Computed values

GaAl7As8 (space group P-4m2), +1% biaxial strain in the (001) plane by GGA-PBEsol => calculated minimum direct band gap 1.223 eV
Mg2GeSiO6 (space group R3) by MACE-MPA-0 (machine-learned potential) => Hill shear modulus 105.6 GPa, polycrystalline Young's modulus (Hill) 263.9 GPa, second-order elastic constant C11 372.1 GPa, second-order elastic constant C12 131.5 GPa, second-order elastic constant C13 70.46 GPa, second-order elastic constant C33 309.6 GPa
ZnCoF₄ (space group Cmmm) by GGA-PBEsol => ρ_calc 4.800 g/cm^3, mean nearest-neighbor separation 2.011 Å, lattice parameter a 6.619 Å, b lattice parameter 6.629 Å, lattice parameter c 3.159 Å, average Zn-site bond length (6 nearest neighbors) 2.038 Å
Sr2HfPbO6 (space group Amm2) by GGA-PBE (remark: doubtful) => direction-averaged hole mass mh (harmonic mean) 1.615 m_0
CdZn₃SSe₃ (space group R3m), uniaxial [11̄00] strain of -1% by Stillinger-Weber (force field) => atomic volume 23.1 Å3/atom
Cu₂AsCl (space group P6̄m2) by LDA => DOS near EF (about ±0.4 eV) 0.280 states/eV per atom
InAuSb₂ (space group P3m1), at the lattice parameters of InGaSb₂ by GGA-PBEsol => lowest optical phonon frequency at Γ (imaginary shown as negative) 19.02 1/cm
NbMoRu₂ (space group P4/mmm) by PET-OMAD-S (machine-learned potential) => atomic volume 14.9 Å3/atom
Pb₃SnTi₂O₉ (space group Cmmm) by LAK (remark: doubtful) => direction-averaged hole mass mh (harmonic mean) 0.558 m_0
MgGd₂Ge₂ (space group P4/mbm), biaxial ε∥ = +0.5%, (100) plane by SevenNet-0 (machine-learned potential) => total energy per atom referenced to zero strain 0.332 meV per atom, half-trace of the in-plane stress tensor (compression negative) 0.458 GPa
Zr₃SnS₈ (space group Imm2), at the lattice parameters of Mo₃SnS₈ by r2SCAN+D3(BJ)-ATM => DOS near EF (about ±0.4 eV) 0.166 states/eV per atom
Hf₃GeO₈ (space group P4̄3m) by r²SCAN (remark: doubtful: two programs disagree under PBEsol) => static εr 19.7
Ca₃Mn₂Zn₂As₄ (space group C2/m) by GGA-PBE => E_form -0.54 eV per atom
indium(II) selenide (InSe) (space group P6₃mc) by PET-MAD-S 1.6 (machine-learned potential) => atomic volume 30.9 Å3/atom
Ag₃BS₃ (space group R3̄c) by BLYP (remark: doubtful: the gap is so narrow that the bands may be crossed or inverted) => calculated minimum direct band gap 0.047 eV
AuFeOTe (space group Cmme), biaxial ε∥ = -1.5%, (001) plane by GGA-PBE => maximum first-shell bond length around tellurium 2.890 Å, ε⊥ (normal to the (001) plane) 0.746 %
NaMnH3 (space group Pm-3m), +0.75% biaxial strain in the (111) plane by GGA-PBE (remark: not the ground state; doubtful: it includes the strain energy of another functional's geometry) => total energy per atom referenced to zero strain -1.210 meV per atom
In₂Ga₂Se₃Te, isolated sheet, +3% in-plane biaxial strain by r²SCAN (remark: doubtful) => electron affinity 4.32 eV
Mo₂S₃Se, isolated sheet by GFN1-xTB (tight binding) => calculated minimum direct band gap 1.396 eV
L1₁-ordered CuPt by EAM (force field) => atomic volume 12.8 Å3/atom
CuPt-ordered Ga₂SbAs (space group R3m) by PBE+D2 (remark: doubtful) => DOS near EF (about ±0.2 eV) 0.032 states/eV per atom
TiTaN₂ (space group P3m1), biaxial ε∥ = +0.8%, (0001) plane by GGA-PBEsol => atomic volume 12.4 Å3/atom
Rb₃TiF₇ (space group P4/mbm) by GGA-PBEsol => E_form -3.35 eV per atom
RhFe (space group Pm3̄m), at the lattice parameters of CoFe by AM05 => magnetic moment per atom 1.75 Bohr magnetons per atom; vs experiment: unstrained RhFe (CsCl-type, Pm-3m): saturation moment per atom 1.85 μB (polycrystal, 52.0 at.% Rh; high-temperature ferromagnetic phase, extrapolated to 0 K, magnetization)
Cs₂Pb₂Br₅I (space group Cmmm) by PET-OMat-S (machine-learned potential) => E_form -1.39 eV per atom
Mg₄TiSiO₈ (space group P3m1) by GGA-PBEsol => compression modulus 116 GPa
hexagonal boron nitride, ε = +1.5% along [11̄00], all other strain components zero by PW91 => calculated minimum direct band gap 3.486 eV; vs experiment: BN (hexagonal layered, P63/mmc): smallest direct gap 6.36 eV (film, 300 K, photocurrent excitation spectroscopy)
Ag₂LiScCl₆ (space group Fm3̄m), pressure: 1.5 GPa by TASK => electron effective mass m* 0.46 m_0
CoNiGeSi (space group Pm) by GGA-PBE => DOS near EF (about ±0.2 eV) 0.361 states/eV per atom
NaLiTaVO₆ (space group R3), biaxial ε∥ = +2.4%, (112̄0) plane by LDA => lattice parameter c 13.68 Å, ρ_calc 5.628 g/cm^3, mean nearest-neighbor separation 1.875 Å, min. V–1NN distance 1.723 Å, maximum first-shell bond length around vanadium 1.762 Å, ε⊥ (normal to the (112̄0) plane) -1.663 %
TiNbCr2C2 (space group P4mm), on the lattice of TiWCr2C2 by GGA-PBEsol => mean nearest-neighbor separation 1.989 Å, average Nb-site bond length (5 nearest neighbors) 2.137 Å
half-Heusler ScPdSb, biaxial ε∥ = +2.25%, (110) plane by GGA-PBE (remark: doubtful: the gap is so narrow that the bands may be crossed or inverted) => calculated minimum direct band gap 0.900 eV